Simulation summary

According to HSE06@PBE, Zr3GeO8 [#38] has a calculated minimum vertical band gap of 4.297 eV.
According to MACE-MPA-0 (machine-learned potential), MgZnO2 [P3m1] (P3m1 order with 33% unlike pairs) has an average volume per atom of 12.3 Å³/atom.
According to PBE, a sheet of MnTiCl6 has a largest on-site spin moment of 4.343 Bohr magnetons.
At the r2SCAN level, a freestanding sheet of CoCl2 (cobalt(II) chloride) (+2% uniaxial strain in its plane, at right angles to a shortest lattice vector, other dimensions held) shows a total magnetic moment per atom of 1.00 μB/atom.
At the r2SCAN level, Al2B3N3P2 [#8] (at 15 GPa) shows a unit cell dimension a of 9.536 Å, a lattice parameter b of 2.992 Å, a length of lattice vector c of 7.395 Å, a density of 3.347 g/cm^3, an average nearest-neighbour interatomic distance of 1.681 Å and a shortest bond length from Al to its first coordination sphere of 1.839 Å.
At the PBEsol level, β-manganese dioxide (-1.5% biaxial strain in the (100) plane, other dimensions held) shows a density of states within about 0.2 eV of the Fermi energy of 0.232 states/eV per atom, a largest on-site spin moment of 2.367 Bohr magnetons, a strain-induced change in total energy of 6.862 meV per atom and a mean in-plane stress σ∥ (positive = tensile) of -7.554 GPa. In experiments on unstrained MnO2 (P42/mnm), the ordered moment is 2.34 μB (for Mn).
According to PBEsol, Mn2CoAu [P4/mmm] (+1.8% shear strain between [110] and [001]) (remark: not the ground state) has an average nearest-neighbour interatomic distance of 2.535 Å, a shortest bond length from Co to its first coordination sphere of 2.479 Å and a longest Co bond length in the first coordination shell of 2.521 Å.
According to PET-OMat-S (machine-learned potential), AuAg2CuIn12 [#25] (-1.6% biaxial strain in the (100) plane) has an average volume per atom of 25.2 Å³/atom.
According to PBE+D3(BJ), BiSbTe2 [P3m1] (on the lattice of BiSbSe2) has an average nearest-neighbour interatomic distance of 2.966 Å and a mean radius of the first coordination shell around the tellurium site of 3.026 Å.
According to GFN1-xTB (tight binding), GaAl6As5Sb2 [R3m] has an average volume per atom of 23.1 Å³/atom.
According to PBE, Cu2InScO4 [#164] has an average volume per atom of 13.7 Å³/atom.
According to PBE+U, Cd2Ni2Ta2O9 [#165] has a formation energy from the elements of -2.27 eV atom⁻¹.
At the GFN1-xTB (tight binding) level, GeSi7C8 [#160] shows a direction-averaged hole mass mh (harmonic mean) of 0.849 m_e.
According to PBE, MnGe3SSe3 [R3m] (remark: doubtful: the gap is so narrow that the bands may be inverted) has a me* of 0.14 m_e.
According to PBE, ZnMn2Te4 [Fd-3m] (+1.6% biaxial strain in the (110) plane) has a density of states within about 0.4 eV of the Fermi energy of 0.467 states/eV per atom, a near-EF spin polarization of 47.81 %, a largest on-site spin moment of 3.715 Bohr magnetons, a strain-induced change in total energy of 2.855 meV per atom and a mean in-plane stress σ∥ (positive = tensile) of 1.181 GPa.
According to PBE, TiCu [#12] has a minimum distance from Cu to any other atom of 2.470 Å.